Computed values

Task: estimate the r²SCAN result for B2 CaCd [Pm-3m].
Answer: volume 27.8 Å³/atom

In experiments on Ba3Nb2O8 (R-3m), the volume is 17.29 Å³/atom (diffraction).
Q: What does r²SCAN give for palmierite-type Ba$_{3}$Nb$_{2}$O$_{8}$ [R$\bar{3}$m]?
A: The volume is 17.4 Å³/atom.

Task: estimate the r²SCAN+rVV10 result for Ba6SbP3 [P21/m].
Answer: volume 39.8 Å³/atom

Q: What does r²SCAN give for LiPd$_{4}$Zn$_{8}$ [I4/mmm]?
A: The volume is 15.6 Å³/atom.

Q: What does r²SCAN+rVV10 give for Ge3Te2Se [P-3m1]?
A: The volume is 24.6 Å³/atom.

In experiments on TaON (C2/m), the volume is 13.51 Å³/atom (diffraction).
Task: estimate the r²SCAN result for γ-TaON.
Answer: volume 13.5 Å³/atom

Q: What does r²SCAN give for In$_{3}$AlN$_{4}$ [Cm]?
A: The volume is 14.2 Å³/atom.

As measured, Sc2O3 (Ia-3) has a volume of 11.80 Å³/atom (diffraction).
Q: What does r²SCAN give for Sc$_{2}$O$_{3}$ [R$\bar{3}$c]?
A: The volume is 11.7 Å³/atom.

Q: What does r²SCAN give for PaAu$_{3}$ [Fm$\bar{3}$m]?
A: The volume is 20.5 Å³/atom.

Task: estimate the r²SCAN result for Zr4Ag [I4/mmm].
Answer: volume 21.9 Å³/atom

Q: What does r²SCAN give for Zr$_{2}$Fe$_{3}$Ga [P6$_{3}$/mmc]?
A: The volume is 15.2 Å³/atom.

Task: estimate the r²SCAN result for Zr4Zn2In5 [P2/m].
Answer: volume 20.9 Å³/atom

Q: What does r²SCAN give for La$_{5}$Os$_{2}$O$_{12}$ [C2/m]?
A: The volume is 15.2 Å³/atom.

Measurements on K3HSe2O8 (C2/c) find a volume of 15.53 Å³/atom (diffraction).
Q: What does r²SCAN+rVV10 give for K$_{3}$HSe$_{2}$O$_{8}$ [C2/c]?
A: The volume is 14.9 Å³/atom.

Task: estimate the r²SCAN result for A15 Mo$_{3}$Al [Pm$\bar{3}$n].
Answer: volume 15.1 Å³/atom

Q: What does r²SCAN give for K$_{5}$Na$_{3}$Ta$_{3}$Nb$_{5}$O$_{24}$ [P1]?
A: The volume is 12.7 Å³/atom.

Q: What does r²SCAN give for Ti$_{2}$GaGe$_{3}$ [C222]?
A: The volume is 15.9 Å³/atom.

Task: estimate the r²SCAN result for SrCaAl4 [Imm2].
Answer: volume 23.9 Å³/atom

Task: estimate the r²SCAN result for AlSiP [P3m1].
Answer: volume 20.5 Å³/atom

Q: What does r²SCAN give for Ba$_{2}$CuScO$_{4}$ [P4/mmm]?
A: The volume is 17.0 Å³/atom.

Q: What does r²SCAN+rVV10 give for BeGeAs2 [I-42d]?
A: The volume is 19.6 Å³/atom.

As measured, Y2Ti2O7 (Fd-3m) has a volume of 11.70 Å³/atom (293 K, diffraction).
Task: estimate the r²SCAN result for pyrochlore Y$_{2}$Ti$_{2}$O$_{7}$ [Fd$\bar{3}$m].
Answer: volume 11.7 Å³/atom

Q: What does r²SCAN give for Ti$_{3}$Ni$_{2}$Zn$_{3}$ [P$\bar{6}$2m]?
A: The volume is 14.3 Å³/atom.

Measurements on ZnH8C6O4 (P-1) find a volume of 9.64 Å³/atom (120 K, diffraction).
Q: What does r²SCAN+rVV10 give for ZnH$_{8}$C$_{6}$O$_{4}$ [P$\bar{1}$]?
A: The volume is 9.1 Å³/atom.